Computed values

Ca2MgO3 (space group Immm) (at 3 GPa) was studied in HSE06, where its calculated Eg (direct) equals 6.036 eV.

Cs2TeSOF4 (space group Cm) was studied in r²SCAN, where its calculated Eg (direct) equals 2.604 eV.

Rb₂Cd₂F₄BrCl (space group I4mm, No. 107) (pressurized to 1 GPa) was studied in HSE06, where its calculated Eg (direct) equals 4.696 eV.

Within WC, Al₃NAs₂ (space group I4̄m2, No. 119) (pressurized to 16 GPa) is found to have a calculated Eg (direct) of 0.960 eV.

Within optPBE-vdW, Ca₂InSbO₆ (space group C2/m, No. 12) ((100) in-plane biaxial strain of -1.6%) is found to have a calculated Eg (direct) of 2.223 eV. Experiment gives unstrained Ca2InSbO6 (P21/c) a band gap of 4.5 eV (powder, diffuse reflectance).

Within LDA, Mg₂SiO₄ (space group P3̄m1, No. 164) (ε = +2.4% along [11̄00], all other strain components zero) is found to have a calculated Eg (direct) of 4.581 eV. Experiment gives unstrained Mg2SiO4 (Pnma) an optical gap of 8.4 eV (optical absorption and reflectivity).

Within r2SCAN50, Ba₃Sc₂Cu₂O₅S₂ (space group I4/mmm, No. 139) (uniaxially strained by -0.75% along [001]) is found to have a calculated Eg (direct) of 5.898 eV. Experiment gives unstrained Ba3Sc2Cu2O5S2 (I4/mmm) a band gap of 3.27 eV (powder, diffuse reflectance).

Within HSEsol, cubic AlSb ((111) in-plane biaxial strain of -2%) is found to have a calculated Eg (direct) of 2.216 eV. Experiment gives unstrained AlSb (zincblende, F-43m) a smallest direct gap of 2.3 eV (0 K, at zone centre).